Computed values

| Compound | Space group | System | Theory | Remark | Result | measured |
|---|---|---|---|---|---|---|
| Cu2HgSiTe4 | Ama2, orthorhombic | - | PBE0 | doubtful: it includes the strain energy of another functional's geometry | ΔE relative to the I-42m configuration 25.89 meV atom⁻¹ | - |
| Fe4Co5Ni | P4/mmm | - | DFT (r2SCAN) | - | electronic density of states near the Fermi level (within about 0.2 eV) 0.515 states/eV per atom; spin polarization near E_F -47.01 %; largest on-site spin moment 2.996 μ_B | - |
| W2Ti2Si3Ge | Pmm2 | -2% biaxial strain in the (010) plane | DFT-PBEsol | - | volume 14.2 Å³ per atom | - |
| In4AlN4As | Imm2, orthorhombic | - | DFT-PBE | - | crystallographic density D_x 6.058 g/cc; average distance from each atom to its closest neighbor 2.172 Å; a-axis length 3.595 Å; b 3.612 Å; c-axis lattice parameter 26.06 Å; N-site bond length averaged over the 4 nearest neighbours 2.147 Å | - |
| CdCl2-type NiCl2 | R-3m | -1% biaxial strain in the (0001) plane | vdW-DF-C09 | - | calculated band gap 0.71 eV | unstrained NiCl2 (R-3m): band gap = 4.7 eV (single crystal, 100 K, photoconductivity) |
| BaSrZr2O6 | Fm-3m, cubic | external pressure of 8 GPa | DFT-PBEsol | - | volume 13.8 Å³ per atom | - |
| ZnSiN2 | R-3m | - | PBE+D3 | - | m_e* 0.43 m_e | - |
| Ba3Pb2O7 | I4/mmm | - | DFT (r2SCAN) | - | m_e* 0.34 m_e | - |
| IrNiGe | Pmn21, orthorhombic | - | PET-OMat-S (machine-learned potential) | - | E_f -0.19 eV per atom | - |
| SnGeSiN4 | Pm, monoclinic | - | HSE06@PBE | - | calculated band gap 2.83 eV | - |
| MgZnF4 | Cmmm, orthorhombic | [010]–[001] shear strain: +4.5% | SevenNet-l3i5 (machine-learned potential) | - | elastic strain energy 3.139 meV atom⁻¹; shear stress 1.900 GPa | - |
| Pd3Ni3GeSi2 | P-6 | - | revTPSS | - | electronic density of states near the Fermi level (within about 0.2 eV) 0.240 states/eV per atom | - |
| InGaN2 | P3m1 | -4.5% uniaxial strain along [1-100], other dimensions held | HSE06@PBE | - | calculated direct band gap 1.153 eV | In0.5Ga0.5N (alloy, wurtzite, P63mc): band gap = 1.75 eV (film, 295 K, optical absorption) |
| InGa2YN4 | P-42m | - | DFT-PBE | - | E_f -0.50 eV per atom | - |
| YAgSTe | Pmm2, orthorhombic | (001) biaxial strain, ε = -2% | DFT (r2SCAN) | - | a-axis length 4.337 Å; b 5.053 Å; c-axis lattice parameter 4.634 Å; crystallographic density D_x 5.827 g/cc; average distance from each atom to its closest neighbor 2.657 Å; shortest Ag–neighbor distance in the first coordination shell 2.586 Å | - |
| TaNbCo4 | P-6m2, hexagonal | (0001) biaxial strain, ε = +1% | DFT-PBEsol | - | a-axis length 4.744 Å; c-axis lattice parameter 7.592 Å; crystallographic density D_x 11.44 g/cc; average distance from each atom to its closest neighbor 2.479 Å; shortest Ta–neighbor distance in the first coordination shell 2.739 Å; maximum distance from Ta to its first-shell neighbors 2.908 Å | - |